Calculated properties

Within r²SCAN, Co9NbTa2 in P4/mmm, tetragonal (external pressure of 5 GPa) is found to have a density of electronic states g(E) within roughly 0.4 eV on either side of the Fermi level of 0.945 states/eV per atom.

In the lab, Ni4B3 (C2/c) shows a = 6.428, b = 4.88, c = 7.819 Å (crystal structure refinement, on the paper's own axes) and a density of 7.43 g/cm³ (monoclinic, theoretical density from lattice). Within GGA-PBEsol, Ni4B3 in C2/c, monoclinic is found to have a lattice parameter a of 6.310 Å, a b of 4.828 Å, a lattice parameter c of 7.766 Å, a density ρ of 7.665 g/cm3, an average nearest-neighbor distance of 1.970 Å and a lattice parameter β (conventional cell) of 101.9 degrees.

Within LDA (VWN), GaLi in Fd-3m, cubic (remark: doubtful) is found to have a density of electronic states g(E) within roughly 0.2 eV on either side of the Fermi level of 0.149 states/eV per atom.

Within DFT-LDA, ordered Hf0.5Ti0.5Te2 in Pc, monoclinic is found to have a volume per atom of 26.0 Å3/atom.

Within rev-vdW-DF2, ScInSbI in P-6m2, hexagonal is found to have a formation energy from the elements of -0.52 eV/atom.

MoNbGe2Si2 in Pm, monoclinic was studied in r²SCAN, where its distance from molybdenum to the closest atom in its first coordination shell equals 2.551 Å and its maximum distance from Mo to its first-shell neighbors equals 2.767 Å.

MoW2Si6 in C222, orthorhombic (+1% (001) biaxial strain) was studied in GGA-PBE, where its total energy per atom referenced to zero strain equals 3.245 meV atom⁻¹ and its average in-plane stress (tensile positive) equals 3.816 GPa.

NbCr3Ta2C6 in Pmmm, orthorhombic (uniaxial strain ∥ [010]: -0.75%) was studied in PET-OMat-S (machine-learned potential), where its total energy per atom referenced to zero strain equals 0.915 meV atom⁻¹ and its uniaxial stress (+ tensile, − compressive) equals -3.904 GPa.

Cd2Cs2Br3Cl3 in R-3m, rhombohedral was studied in SevenNet-0 (machine-learned potential), where its volume per atom equals 32.9 Å3/atom.

Within PBE+D3(BJ), ZnSn3O4 in Amm2, orthorhombic is found to have an electron band mass of 0.38 m_e.

Measurements on unstrained ZnSiAs2 (chalcopyrite, I-42d) find a band gap of 1.7 eV (300 K, direct). Within PBE0@PBE, chalcopyrite ZnSiAs2 in I-42d (-3% biaxial strain in the (001) plane, other dimensions held) is found to have a theoretical bandgap of 2.36 eV.

Within GGA-PBE, FeLi2P2Se6 in P312, trigonal (remark: doubtful: it includes the strain energy of another functional's geometry) is found to have a formation energy from the elements of -0.42 eV/atom.

Within GGA-PBEsol, lithium bromide in P6_3mc, hexagonal (lattice parameters set to LiCl values) is found to have a lowest optical-branch frequency at the BZ center (negative for an imaginary mode) of 31.84 cm⁻¹.

Within GGA-PBE, ZnCo3F8 in P2/m, monoclinic (uniaxial strain ∥ [010]: -1.5%) is found to have a maximum distance from F to its first-shell neighbors of 2.075 Å and an average lateral strain of 0.620 %.

SbFeS3 in R3c, rhombohedral was studied in GGA-PBEsol, where its volume per atom equals 17.4 Å3/atom.

α-quartz-type carbon dioxide (external pressure of 7.5 GPa) was studied in GLLB-SC, where its theoretical Eg (direct) equals 10.44 eV.

Within GGA-PBE, Ni2FeGe in P4/mmm, tetragonal (-2% (001) biaxial strain) (remark: not the ground state) is found to have a theoretical bandgap of 0.00 eV.

Ru2TaTiSi4 in P2/m, monoclinic was studied in GGA-PBE, where its volume per atom equals 14.5 Å3/atom.

InPtY in P-62m, hexagonal was studied in LAK (remark: doubtful: it includes the strain energy of another functional's geometry), where its formation energy from the elements equals -1.10 eV/atom.

Within GGA-PBEsol, Ru3Pd3GeSi2 in P-6, hexagonal (lattice parameters set to Pd3Ni3GeSi2 values) is found to have a density of electronic states g(E) within roughly 0.2 eV on either side of the Fermi level of 0.879 states/eV per atom.

RuVO3 in R32, rhombohedral was studied in GGA-PBEsol, where its magnetic moment per atom equals 0.17 Bohr magnetons per atom.

As measured, unstrained Si (Fd-3m) has a highest zone-centre phonon of 520 cm⁻¹ (Raman scattering). Within PET-OMAD-S (machine-learned potential), β-tin silicon in I4_1/amd, tetragonal (uniaxial strain ∥ [110]: +2.4%) (remark: without LO-TO splitting) is found to have a highest-frequency Γ mode without LO–TO splitting of 328 cm⁻¹.

SrLi4Se2Br2 in P4/mmm, tetragonal was studied in GGA-PBEsol, where its theoretical Eg (direct) equals 2.607 eV.

Cd4SSeTe2 in Pm, monoclinic (uniaxial strain ∥ [010]: +0.5%) was studied in Stillinger-Weber (force field), where its volume per atom equals 30.0 Å3/atom.